Calculated properties

* rhombohedral Sc<sub>12</sub>Ti<sub>3</sub>Fe<sub>5</sub>Ni<sub>3</sub>Be (space group R3m, rhombohedral): r2SCAN largest atom-resolved magnetic moment 2.68 μ_B, volume magnetization μ<sub>0M</sub> 0.00 T, Fermi-level spin polarization magnitude 0.00 %, energy change from FM to the most stable non-FM ordering -5.2 meV per magnetic atom
* monoclinic KGd<sub>4</sub>H<sub>3</sub>Br<sub>8</sub> (space group P2<sub>1</sub>/m, monoclinic): r2SCAN (remark: the magnetic order is undecided) largest atom-resolved magnetic moment 6.92 μ_B, volume magnetization μ<sub>0M</sub> 0.00 T, energy change from FM to the most stable non-FM ordering -21 meV per magnetic atom
* Mn3V2O8 (space group Cmce): r²SCAN+U (remark: the magnetic order is undecided) largest atom-resolved magnetic moment 4.16 μ_B, volume magnetization μ<sub>0M</sub> 0.38 T, energy change from FM to the most stable non-FM ordering -18 meV per magnetic atom; vs measured: ordered moment = 4 μB (for Mn, 3.04 K, neutron powder diffraction)
* orthorhombic ordered K<sub>0.8</sub>Li<sub>0.2</sub>TiF<sub>4</sub> (space group Cmmm, orthorhombic): r²SCAN+U (remark: the magnetic order is undecided) largest atom-resolved magnetic moment 0.71 μ_B, volume magnetization μ<sub>0M</sub> 0.03 T